BeZn3S4 (R3m), neutral Zn on the Be site (Zn(Be)), 32-atom cell, from the pure elements; DFT-PBEsol; defect formation energy: 0.28 eV
SrZrPd2Sb2 (R3m), neutral native Sb interstitial (Sb(i)), 24-atom cell, from the pure elements; DFT-PBEsol; defect formation energy: 2.53 eV
BeGePAs(11-20) slab (R3m), 9.4 Å film; BLYP (remark: doubtful: it includes the strain energy of another functional's geometry); surface formation energy: 0.56 J/m²
Cu3Au-type PtNi3, Co-on-Pt substitution (Co(Pt)), 1 in 8; PET-OMat-S (machine-learned potential); ΔE_sub: 0.40 eV
PbSn4 (I-4m2); PET-MAD-S 1.6 (machine-learned potential); lowest q = 0 optical phonon frequency ν_opt (minus sign if imaginary): 24.63 cm⁻¹
cubic Laves phase MgCu2, neutral Cu on the Mg site (Cu(Mg)), 24-atom cell; DFT-PBE; avg. 1NN radial relaxation around the defect (+ outward, − inward): -0.037 Å; displacement d_max of the most displaced host atom: 0.129 Å
CsLiCrO4(110) slab (F-43m), 5.8 Å film; DFT-PBE (remark: doubtful); average nearest-neighbor distance ⟨dNN⟩: 1.881 Å; slab thickness between the outermost nuclei: 3.812 Å; shortest interatomic distance: 1.645 Å
α-PtO2 (P-3m1), nanosheet, 2 layers; DFT (LDA); direction-averaged hole mass mh (harmonic mean): 2.128 m₀
WMoC(001) slab (P21212), 12.0 Å film; DFT-PBEsol; average nearest-neighbor distance ⟨dNN⟩: 2.072 Å; slab thickness between the outermost nuclei: 10.69 Å; shortest interatomic distance: 2.023 Å
Pb3SiGe2C6 (P31m), neutral missing C atom (v(C)) (next to 1 Ge and 3 Pb), 36-atom cell, from the pure elements; DFT-PBE; defect formation energy: -1.28 eV
W2MoS3Se3, P-on-S substitution (P(S)) (site 2 of 3) in a sheet, 1 in 9; DFT-PBEsol (remark: doubtful); work function Φ: 5.40 eV
Al2Se3 (Cc), (010) surface, 13.4 Å film; DFT-r2SCAN; average nearest-neighbor distance ⟨dNN⟩: 2.355 Å; slab thickness between the outermost nuclei: 13.31 Å; shortest interatomic distance: 2.292 Å
NbWCr2N2 (P4mm); MACE-MPA-0 (machine-learned potential); lowest q = 0 optical phonon frequency ν_opt (minus sign if imaginary): 74.88 cm⁻¹
InTe(101) slab (I4/mcm), 5.4 Å film; DFT-PBEsol; calculated direct band gap: 0.552 eV; vs observed: bulk InTe (tetragonal TlSe-type, I4/mcm): band gap 0.4 eV (77 K, scanning tunnelling spectroscopy)
LiGaS2(11-20) slab (P3m1), 3.8 Å film; DFT-PBEsol; surface formation energy: 0.29 J/m²
Al6PAs2Sb3 (Pm), neutral Al vacancy (site 5 of 6), 48-atom cell; DFT-PBEsol; avg. 1NN radial relaxation around the defect (+ outward, − inward): -0.372 Å; displacement d_max of the most displaced host atom: 0.593 Å
diamond cubic Sn(001) slab, 8.2 Å film, hydrogen-capped; PBEsol+D3; calculated band gap: 0.95 eV; vs observed: bulk Sn (α, Fd-3m): band gap 0.0 eV (300 K)
ScHfSi (P63/mmc); DFT (LDA); DOS near EF (about ±0.4 eV): 0.883 states/eV per atom
Ga4PN3 (P-43m), Se-on-N substitution (Se(N)), 1 in 12; PET-OMAD-S (machine-learned potential); ΔE_sub: 0.09 eV
bcc Mo(110) slab, 11.1 Å film; DFT-PBEsol (remark: doubtful: it includes the strain energy of another functional's geometry); surface formation energy: 3.17 J/m²; vs observed: Mo (Im-3m): mean surface energy 1.96 J/m² (solid at melting point)
Ti3Nb3Al2C4 (P-3m1), Zn-on-Al substitution (Zn(Al)), 16.7% Zn; DFT-PBE; lattice parameter a: 3.108 Å; c lattice constant: 18.90 Å; average distance from the dopant site to its 12 nearest neighbors: 3.005 Å; relative variation of the volume per atom: 0.112 %
Ti7Nb3Si6 (P-62m), Hf-on-Ti substitution (Hf(Ti)) (15-fold site), 1 in 14; LAK; DOS near EF (about ±0.4 eV): 0.717 states/eV per atom
Cd5Se2Te3(010) slab (Cm), 6.9 Å film; DFT-HSE06; electron affinity: 3.74 eV
BTaO4 (I41/amd); optB86b-vdW (remark: doubtful: it includes the strain energy of another functional's geometry); enthalpy of formation: -2.92 eV/atom
CoPdNi (P3m1); PET-OMat-S (machine-learned potential); lowest q = 0 optical phonon frequency ν_opt (minus sign if imaginary): 92.65 cm⁻¹
rutile HfO2(110) slab, 13.8 Å film; DFT-r2SCAN; surface formation energy: 1.16 J/m²
AgAl(11-20) slab (R-3m), 5.8 Å film; DFT-PBE; work function Φ: 3.95 eV
MoFe2B4(001) slab (Immm), 6.3 Å film; DFT-PBE; DOS near EF (about ±0.2 eV): 0.525 states/eV per atom; spin polarization near EF: -30.28 %; largest on-site spin moment: 1.673 μ_B
Ag2Se (P212121), (001) surface, 3.8 Å film; DFT-PBE; electron affinity: 3.97 eV
B1 PbSe; PET-MAD-S 1.6 (machine-learned potential); average volume per atom: 29.6 Å3/atom; vs observed: volume 28.45 Å³/atom (120 K, diffraction)
Bi2Sb4Te9 (P-3m1); PBE+D3(BJ); enthalpy of formation: -0.16 eV/atom
TaWN2 (P-6m2), neutral missing W atom (v(W)), 36-atom cell, from the pure elements; PET-MAD-S 1.6 (machine-learned potential); defect formation energy: -2.65 eV